compound & symmetry & case & method & remark & result & experiment \\
\hline
ordered AlP$_{0.8}$As$_{0.2}$ & R3m & - & GFN1-xTB (tight binding) & - & lowest ω$_{opt}$(Γ) (< 0 if imaginary) 51.12 cm^-1 & - \\
Sn4Te3Se & C2 & - & PBEsol & - & density of states within about 0.2 eV of the Fermi energy 0.467 states/eV per atom & - \\
MgSe$_7$Y$_4$ & Cm & +2% uniaxial strain parallel to [010] & PBEsol & without LO-TO splitting & highest Γ-point phonon frequency 250 cm^-1 & - \\
Ge$_3$PbSiSn$_7$ & P3m1 & P = 3 GPa & PBEsol & - & density of states within about 0.4 eV of the Fermi energy 0.099 states/eV per atom & - \\
VPt3 & Pm-3m & -2% uniaxial strain along [111] & MEAM (force field) & - & atomic volume 14.3 Å³ per atom & unstrained VPt3 (Pm-3m): volume 14.49 Å³/atom (diffraction) \\
ruthenium diselenide & C2/m & - & r2SCAN+D3(BJ) & - & atomic volume 20.2 Å³ per atom & RuSe2 (Pa-3): volume 17.42 Å³/atom (diffraction) \\
Mg$_4$Se$_2$SnTe$_3$ & R3m & - & TASK & - & theoretical E$_g$ (direct) 2.438 eV & - \\
Pt$_2$SrTi & Cmmm & - & rev-vdW-DF2 & - & theoretical energy band gap 0.00 eV & - \\
Nb2Pd & Fmmm & -1% biaxial strain in the (100) plane & OFR2 & - & atomic volume 16.4 Å³ per atom & - \\
InLiPtZr & F$\bar{4}$3m & - & vdW-DF3-opt2 & - & theoretical energy band gap 1.11 eV & - \\
calcium trisulfide & Aea2 & -2.25% (001) biaxial strain, out-of-plane dimension fixed & GAM & - & lowest ω$_{opt}$(Γ) (< 0 if imaginary) 23.73 cm^-1; relative permittivity ε$_r$ (electronic contribution, averaged over directions) 5.178; n$_{avg}$ (long-wavelength limit, mean over directions) 2.275 & - \\
IrLiS$_2$ & P$\bar{3}$m1 & - & PBEsol & - & atomic volume 15.6 Å³ per atom & - \\
PPd$_2$SiSr & I4mm & in the unit cell of SrPd$_2$GeP & r²SCAN & - & mean nearest-neighbour (NN) spacing 2.592 Å; average Si-site bond length (5 nearest neighbors) 2.468 Å & - \\
PdRuSi$_2$Zr & I$\bar{4}$m2 & - & HISS & - & atomic volume 15.2 Å³ per atom & - \\
Al$_2$SeSn & I$\bar{4}$2d & - & HSE06 & - & theoretical E$_g$ (direct) 1.615 eV & - \\
NbTiZn$_2$ & P4/mmm & -2% uniaxial strain parallel to [100] & HSE12 & - & lowest ω$_{opt}$(Γ) (< 0 if imaginary) 167.5 cm^-1 & - \\